DFT results

Compound	Space group	System	Theory	Remark	WF [eV]	lab value
SrBiTe$_2$F	-	neutral $\mathrm{Te_{Bi}}$ defect in a sheet, calculated in a cell of 20 atoms	DFT-LDA	doubtful: the k-mesh, or the interpolation on it, may be too coarse	4.6	-
Ru	Fm-3m	(111) surface, 19.8 Å film	DFT (PBEsol)	-	5.2	Ru (P63/mmc): work function 4.5 eV
TiTaGe$_2$	Amm2, #38	(010) facet, 6.0 Å thick film	DFT-LDA	-	4.1	-
PbSiGe$_2$	R3m, #160	(11-20) facet, 8.3 Å thick film	DFT (PBE)	doubtful	4.5	-
Pt$_2$Al$_3$	P-3m1, #164	(10-10) facet, 3.6 Å thick film	vdW-DF-cx	-	4.5	-
MoB$_4$	Immm, #71	(110) facet, 15.2 Å thick film	r2SCAN meta-GGA	-	5.1	-
HfZrCN	R3m, #160	(11-20) facet, 9.7 Å thick film	DFT (PBE)	-	3.2	-
Ir$_3$RhAs$_4$I$_4$	-	sheet	DFT-LDA	doubtful	4.8	-
Hf$_2$W$_2$N$_5$	C2/m, #12	(010) facet, 6.4 Å thick film	rev-vdW-DF2	-	3.2	-
ZrNb$_2$	Fmmm, #69	(010) facet, 14.8 Å thick film	revPBE	-	3.7	-
HfTiGeSi$_3$	C2, #5	(100) facet, 4.3 Å thick film	DFT (PBEsol)	-	4.2	-
GaAlSb2	Cm	(010) surface, 11.2 Å film	DFT (PBE)	-	4.3	-
alpha-Ga	-	(010) facet, 3.9 Å thick film	DFT (PBE)	-	4.0	Ga (A11, Cmce): work function 4.16 eV (photoelectric)
RuPd2NiGe2	P-4m2	(001) surface, 6.4 Å film	r2SCAN meta-GGA	-	4.7	-
NiFe	P-6m2	(11-20) surface, 7.4 Å film	r2SCAN meta-GGA	-	4.1	-
AuSe	-	(010) film, t ≈ 8 Å, outermost Au atoms replaced with Cu	DFT-LDA	-	5.0	-
VCr2SeSTe4	-	neutral vanadium-on-Cr antisite defect (6-fold site) in a sheet, 27 atoms/cell	r2SCAN meta-GGA	not the ground state; doubtful	4.9	-
ZrTi4N5	Immm	(001) surface, 15.3 Å film	r2SCAN meta-GGA	-	2.9	-
Mg4PdZn	C2/m	(100) surface, 20.2 Å film	DFT (PBE)	-	3.2	-
Ti$_2$CN	Pmmn, #59	(010) facet, 8.5 Å thick film	DFT (PBE)	-	3.5	-
CoCuSi$_2$	Pmn2$_1$, #31	(100) facet, 10.2 Å thick film	rSCAN	-	4.7	-
Ti2AlC MAX phase	P63/mmc	(11-20) surface, 6.1 Å film	r2SCAN meta-GGA	-	3.3	-
rock-salt ScN	-	(001) facet, 15.8 Å thick film	DFT (PBE)	-	3.6	-
Ba$_2$P	R-3m, #166	(10-11) facet, 3.9 Å thick film	WC	-	2.3	-
Cs$_2$NF	Imm2, #44	(100) facet, 3.7 Å thick film	DFT (PBEsol)	doubtful	4.1	-
TaN	-	(11-20) film, around 10 Å in thickness	DFT (PBEsol)	-	4.5	-
hcp Os	-	(10-11) facet, 12.5 Å thick film	DFT (PBE)	-	5.2	Os (hcp, P63/mmc): work function 5.93 eV
WSi$_2$	-	(001) film, t ≈ 12 Å, outermost Si atoms replaced with As	SCAN	-	5.0	-
InSe	Pnnm, #58	(010) facet, 16.7 Å thick film	PW91	-	4.5	InSe (R3m): work function 4.5 eV ((001) face, XPS secondary-electron cutoff)
Sc$_2$PtZn	-	(110) film, t ≈ 9 Å, outermost Sc atoms replaced with Lu	DFT (PBE)	-	2.9	-
CoAuSi2	Pmn21	(100) surface, 7.0 Å film	DFT (PBEsol)	-	4.8	-
rock-salt TiN	Fm-3m	(110) surface, 9.0 Å film	DFT (PBE)	-	3.1	TiN (Fm-3m): work function 4.7 eV